At the DFT (PBE) level, orthorhombic Ni₂GaBi [Pmn2₁, No. 31] ((001)-plane biaxial strain: +0.8%) shows a V/N of 16.4 Å³/atom.
At the PBE+D3(BJ) level, SbNbTe4 [P-6m2] shows a V/N of 27.7 Å³/atom.
At the DFT (PBEsol) level, rhombohedral Sr₄HgCdGe₂ [R3̄m, No. 166] shows a V/N of 28.8 Å³/atom.
Experiment gives unstrained LiFeP2O7 (P21) a volume of 11.51 Å³/atom (diffraction). According to DFT (PBEsol), LiFeP2O7 [P21] (+1.5% biaxial strain in the (001) plane) has a V/N of 12.1 Å³/atom.
According to DFT (PBE), cubic CaFeH₃ [Pm3̄m, No. 221] has a V/N of 8.8 Å³/atom.
At the DFT (PBEsol) level, monoclinic Pt₃NiGeSi₃ [Pm, No. 6] shows a V/N of 14.5 Å³/atom.
At the revPBE level, orthorhombic TiW [Cmmm, No. 65] ((001)-plane biaxial strain: +2%) shows a V/N of 16.7 Å³/atom.
According to rigid-ion Morse (force field), rhombohedral ZnSnO₃ [R32, No. 155] ((0001)-plane biaxial strain: +1.2%) has a V/N of 11.3 Å³/atom.
According to PBE+D3(BJ), monoclinic ordered W₀.₇₅Mo₀.₂₅S₂ [Pm, No. 6] has a V/N of 17.7 Å³/atom.
At the PET-MAD-S 1.6 (machine-learned potential) level, rhombohedral ordered Hf₀.₄Zr₀.₆O₂ [R3̄m, No. 166] (-1% uniaxial deformation along [0001]) shows a V/N of 10.8 Å³/atom.
According to PET-OMat-S (machine-learned potential), TiTa2Co9 [P4/mmm] has a V/N of 11.8 Å³/atom.
According to DFT (PBEsol), rhombohedral Li₂TaNbO₆ [R3, No. 146] (at a pressure of 6 GPa) has a V/N of 10.1 Å³/atom.
According to r2SCAN meta-GGA, monoclinic Ga₂InBAs₄ [Pm, No. 6] ((001)-plane biaxial strain: +1.2%) has a V/N of 22.0 Å³/atom.
When unstrained Si3N4 (P63/m) is measured, the volume is 10.40 Å³/atom (295 K, diffraction). According to DFT (PBEsol), β-Si₃N₄ (+1.2% uniaxial deformation along [11̄00]) has a V/N of 10.5 Å³/atom.
According to DFT (PBEsol), monoclinic YScAlN₃ [Cm, No. 8] has a V/N of 11.5 Å³/atom.
At the DFT (PBE) level, V2Cr2BP2 [P-62m] shows a V/N of 11.7 Å³/atom.
Experimentally, NiZr (Cmcm) has a volume of 16.65 Å³/atom (diffraction). According to PET-OMat-S (machine-learned potential), NiZr [Pm-3m] has a V/N of 16.5 Å³/atom.
At the DFT (PBEsol) level, monoclinic Pd₃NiGeSi₃ [Pm, No. 6] shows a V/N of 14.2 Å³/atom.
According to DFT (PBEsol), tetragonal GeSb₂Te₄ [I4̄m2, No. 119] (at a pressure of 3 GPa) has a V/N of 29.0 Å³/atom.
According to DFT (PBE), Rh2O3 [R-3c] (+1.6% biaxial strain in the (0001) plane) has a V/N of 11.0 Å³/atom.
In the lab, NaS (R-3m) shows a volume of 26.23 Å³/atom (diffraction). According to PBE+D3(BJ), NaS [F-43m] has a V/N of 30.3 Å³/atom.
At the GFN1-xTB (tight binding) level, monoclinic NbPtS₄ [P2/m, No. 10] (at a pressure of 2 GPa) shows a V/N of 15.8 Å³/atom.
According to DFT (PBEsol), orthorhombic ordered Ga₀.₂₅Al₀.₇₅As [Amm2, No. 38] (+3% uniaxial deformation along [100]) has a V/N of 23.1 Å³/atom.
When unstrained MoN (P63mc) is measured, the volume is 10.01 Å³/atom (diffraction). At the MACE-MPA-0 (machine-learned potential) level, δ2-MoN (-2% uniaxial deformation along [11̄00]) shows a V/N of 9.8 Å³/atom.